First-principles data

Q: What does PBE give for a two-dimensional crystal of NiSBr (uniaxial strain of +6% parallel to the shortest primitive vector)?
A: The theoretical band gap is 0.00 eV.

Task: estimate the PBEsol result for BeTa$_{2}$ in I4/mcm (at the lattice parameters of Ta$_{2}$Ni).
Answer: theoretical band gap 0.00 eV

Task: estimate the PBEsol result for NiMgO$_{2}$ in R$\bar{3}$m.
Answer: theoretical band gap 1.01 eV

Q: What does HSE06 give for MoZrLi$_{2}$O$_{6}$ in R3?
A: The theoretical band gap is 4.55 eV.

Q: What does r2SCAN give for SrV2O6 in Fm-3m?
A: The theoretical band gap is 0.19 eV.

Q: What does AM05 give for ZnGa2Se4 in Ama2 (-0.5% biaxial strain in the (001) plane)?
A: The theoretical band gap is 0.97 eV.
In experiments on unstrained ZnGa2Se4 (phase not stated), the band gap is 2.2 eV (298 K, approximate; structure uncertain).

Q: What does LDA give for wurtzite AlAs in P6$_{3}$mc (remark: doubtful: the k-points may have missed a band edge, or a crossing of bands)?
A: The theoretical band gap is 1.63 eV.
As measured, AlAs (F-43m) has a band gap of 2.17 eV (300 K).

Task: estimate the PBEsol result for Nb$_{4}$TiC$_{2}$N$_{3}$ in R$\bar{3}$m (under 2.5 GPa pressure).
Answer: theoretical band gap 0.00 eV

Q: What does r2SCAN give for W$_{2}$NbCN$_{2}$ in P3m1 (under 8 GPa pressure)?
A: The theoretical band gap is 0.00 eV.

Q: What does HSE06 give for Y2GaAlN4 in P2/m?
A: The theoretical band gap is 2.18 eV.

Q: What does mBJ give for CaTe in F-43m (remark: doubtful)?
A: The theoretical band gap is 0.83 eV.
In the lab, CaTe (Fm-3m) shows an optical gap of 4.1 eV.

Task: estimate the HSE06@PBE result for tetragonal K2SnCl6 in P4/mnc.
Answer: theoretical band gap 4.00 eV

Task: estimate the PBE result for WNbO$_{4}$ in Cmmm.
Answer: theoretical band gap 0.00 eV

Task: estimate the PBE result for GeSiN$_{2}$O in P2$_{1}$ (+3% equibiaxial strain in (100), other strain components zero).
Answer: theoretical band gap 3.00 eV

Q: What does PBE0@PBE give for a two-dimensional crystal of In$_{6}$Se$_{5}$S?
A: The theoretical band gap is 2.91 eV.

Q: What does GW (G₀W₀@PBE) give for rutile-type SiO$_{2}$?
A: The theoretical band gap is 7.50 eV.
When it is measured, the optical gap is 8.75 eV (single crystal, 290 K, optical absorption threshold).

Task: estimate the HSE06 result for ReMoTe$_{4}$ in P$\bar{6}$m2 (under 2 GPa pressure).
Answer: theoretical band gap 0.00 eV

Q: What does HSEsol give for macedonite (TiPbO$_{3}$)?
A: The theoretical band gap is 2.84 eV.

Q: What does PBE give for C15 ZrZn2 in Fd-3m (-3% uniaxial strain along [001], other dimensions held)?
A: The theoretical band gap is 0.00 eV.
As measured, unstrained ZrZn2 (Fd-3m) has a band gap of 0 eV (a metal, no gap).

Task: estimate the HSE06 result for TiPBr in P3m1 ((0001) in-plane biaxial strain of -0.5%).
Answer: theoretical band gap 1.73 eV

Task: estimate the GLLB-SC result for a two-dimensional crystal of Bi$_{4}$Se$_{3}$Te$_{3}$.
Answer: theoretical band gap 1.70 eV

Task: estimate the LDA result for InB$_{2}$N$_{3}$ in P6$_{3}$/mmc.
Answer: theoretical band gap 0.00 eV

Q: What does HSE06 give for In$_{3}$Sc$_{4}$YN$_{8}$ in Pm ((001) in-plane biaxial strain of +2%)?
A: The theoretical band gap is 2.24 eV.

Task: estimate the PW91 result for cubic BaTiO3 in Pm-3m.
Answer: theoretical band gap 1.83 eV
Experimentally, it has a band gap of 3.41 eV (thermal gap from high-temperature equilibrium conductivity (above 600 C), conductivity minimum vs PO2).

Task: estimate the GLLB-SC result for AlGa$_{2}$N$_{3}$ in P$\bar{3}$m1 (under 8 GPa pressure).
Answer: theoretical band gap 3.29 eV
Experiment gives AlGa2N3 (alloy, P63mc) a band gap of 4.09 eV (film, photoluminescence peak).

Q: What does PBE give for Ba2TiSnO6 in P4/mmm (-3% biaxial strain in the (110) plane, other dimensions held)?
A: The theoretical band gap is 1.88 eV.

Q: What does HSE06@PBE give for Sn$_{2}$SrCaO$_{6}$ in P4/mmm?
A: The theoretical band gap is 3.33 eV.

Q: What does WC give for NiPt$_{2}$Pd$_{3}$Si$_{3}$ in Pm?
A: The theoretical band gap is 0.00 eV.

Q: What does HSE06 give for HfZrMg$_{2}$S$_{6}$ in R3?
A: The theoretical band gap is 2.58 eV.

Task: estimate the HSE06@PBE result for a two-dimensional crystal of InS.
Answer: theoretical band gap 2.42 eV

Q: What does PBE0 give for cubic perovskite TaKO$_{3}$ ((111) in-plane biaxial strain of +2.4%)?
A: The theoretical band gap is 4.04 eV.
In the lab, unstrained TaKO3 (Pm-3m) shows a band gap of 3.5 eV (powder, diffuse reflectance).

Q: What does PBE0@PBE give for tetragonal KLiH2S2 in P-4m2, No. 115?
A: The theoretical band gap is 4.87 eV.